## Fe$_{3}$Zn (space group #166)
MACE-MPA-0 (machine-learned potential) results
volume per atom: 12.2 A^3/atom

## ZrMo$_{2}$S$_{8}$ (space group #164)
r²SCAN+D3(BJ) results
volume per atom: 25.2 A^3/atom

## La$_{2}$AlTe (space group #123), fixed La$_{2}$GaTe cell
TM results
density of electronic states g(E) within roughly 0.2 eV on either side of the Fermi level: 0.763 states/eV per atom
mean magnitude of the group velocity on the Fermi surface: 3.237 10⁵ m/s

## InGaAl2P2Sb2 (space group P2)
PBEsol results
longitudinal sound velocity v$_{l}$ (polycrystalline): 4.906 km/s
S-wave velocity of the polycrystalline material: 2.720 km/s
θ$_{D}$ from the mean sound velocity: 306.0 K

## ordered K$_{0.5}$Li$_{0.5}$Se$_{3}$At (space group #146)
PBE0 results
calculated energy gap: 2.48 eV

## TaWSe$_{3}$S (space group #6)
LDA results
density of electronic states g(E) within roughly 0.4 eV on either side of the Fermi level: 0.511 states/eV per atom

## AlAsO4 (space group F-43m)
r²SCAN-L results
volume per atom: 20.0 A^3/atom
experiment: AlAsO4 (P3121): volume = 13.68 Å³/atom (diffraction)

## Li$_{3}$AgGe$_{2}$O$_{6}$ (space group #4)
PBEsol results
θ$_{D}$ from the mean sound velocity: 357.5 K

## ilmenite-type CaPbO$_{3}$
MACE-MPA-0+D3(BJ) (machine-learned potential) results
volume per atom: 14.5 A^3/atom

## CuGaAl (space group #107)
TPSS results
density of electronic states g(E) within roughly 0.2 eV on either side of the Fermi level: 0.337 states/eV per atom
mean magnitude of the group velocity on the Fermi surface: 12.04 10⁵ m/s
energy per atom referenced to the F$\bar{4}$3m structure: 33.93 meV/atom

## AgCdI$_{3}$ (space group #12)
PBEsol results
remark: doubtful
harmonic average of the effective mass of holes over crystal directions: 1.279 m_e

## NiCu$_{4}$ (space group #87), fixed PdCu$_{4}$ cell
MS-B86bl results
density of electronic states g(E) within roughly 0.2 eV on either side of the Fermi level: 0.464 states/eV per atom

## YInSi$_{2}$O$_{7}$ (space group #5)
PBEsol results
harmonic average of the effective mass of holes over crystal directions: 2.355 m_e
G$_{H}$: 58.85 GPa
Young's modulus (Voigt–Reuss–Hill average): 155.7 GPa
highest Γ-point phonon frequency of the simulation cell: 1064 cm^-1
enthalpy of mixing ΔH$_{mix}$ from the C2/m end members In$_{2}$Si$_{2}$O$_{7}$ and Y$_{2}$Si$_{2}$O$_{7}$: 5.561 meV/atom
Hill-averaged Poisson ratio: 0.323

## HgP$_{2}$ (space group #194)
LDA results
volume per atom: 19.9 A^3/atom

## ordered PbGe$_{0.5}$Si$_{0.5}$ (space group #156), fixed Sn$_{2}$GeSi cell
LDA results
density of electronic states g(E) within roughly 0.2 eV on either side of the Fermi level: 0.224 states/eV per atom

## Ta$_{2}$VN$_{3}$ (space group #38)
r2SCAN results
crystal density: 12.48 g/cm³
avg. NN distance r$_{NN}$: 2.163 Å
cell parameter a: 2.816 Å
b-axis lattice constant: 2.890 Å
c-axis length: 14.87 Å
mean bond length between the V site and its 6 nearest neighbours: 2.152 Å